Simulation summary

We ran PET-OMat-S (machine-learned potential) on NiCo2Li3O6 in C2/m, no. 12 and found that its lowest Γ-point phonon frequency excluding acoustic modes (imaginary reported as negative) is 165.6 cm^-1. We ran GGA-PBE on AlGaInN3 in Cm, no. 8 (+3% uniaxial strain along [100]) and found that its atomic volume is 13 Å³ per atom. When ZnCoTe2 in P-4m2, no. 115 (on the lattice of MnZnTe2) is calculated with WC, the maximum local spin moment is 2.026 μB. When MoTiN2 in P-6, no. 174 (+1.6% biaxial strain in the (0001) plane) is calculated with GGA-PBEsol, the electronic DOS in a window of about ±0.4 eV centered on the Fermi energy is 0.296 states/eV per atom, the strain-induced change in total energy is 9.852 meV atom⁻¹ and the mean in-plane stress σ_∥ (positive = tensile) is 9.715 GPa. We ran MACE-MPA-0 (machine-learned potential) on In2Ga3As5 in I-4m2 (+2.25% uniaxial strain along [110], other dimensions held) (remark: without LO-TO splitting) and found that its highest phonon wavenumber at q = 0 (without LO–TO splitting) is 235 cm^-1. Experiment gives unstrained In0.4Ga0.6As (alloy, F-43m) a highest zone-centre phonon of 260 cm⁻¹ (far-infrared reflectivity). When MoSeTe in P63mc, no. 186 is calculated with PBE+D3(BJ), the electron effective mass is 0.50 mₑ. We ran GGA-PBEsol on Ga4N3Sb in P3m1, no. 156 (at 2 GPa) and found that its calculated E_gap is 0.0 eV. We ran GGA-PBE on ordered SnS0.5Se0.5 in R-3m, no. 166 (on the lattice of Ge2SSe) and found that its mean NN distance is 2.753 Å and its average distance from the Sn site to its 6 nearest neighbors is 2.775 Å.